Computed values

Li2TaSbO6 (R-3, rhombohedral) was studied in MACE-MPA-0 (machine-learned potential), where its formation energy equals -2.33 eV per atom.

ordered In0.4Al0.2Ga0.4As0.8Sb0.2 (Cm, monoclinic) was studied in PET-OMAD-S (machine-learned potential), where its formation energy equals -0.24 eV per atom.

Within r²SCAN, HfNi3 (R-3m) is found to have a formation energy of -0.50 eV per atom. Experimentally, HfNi3 (P63/mmc) has a formation enthalpy of -200 kJ/mol.

ordered Cd0.25Zn0.75Se0.25S0.25Te0.5 (Cm, monoclinic) was studied in r²SCAN, where its formation energy equals -0.67 eV per atom.

Within SevenNet-0 (machine-learned potential), Sr2CaMgF8 (I4/mmm, tetragonal) is found to have a formation energy of -3.71 eV per atom.

TaNb4VN6 (Amm2) was studied in PET-OMAD-S (machine-learned potential), where its formation energy equals -1.30 eV per atom.

Within r²SCAN+rVV10, rutile hafnium oxide is found to have a formation energy of -3.81 eV per atom. In experiments on HfO2 (phase not stated), the formation enthalpy is -1113.7 kJ/mol.

Within LDA, CoRhAgCu (P1, triclinic) (remark: doubtful: it includes the strain energy of another functional's geometry) is found to have a formation energy of 0.26 eV per atom.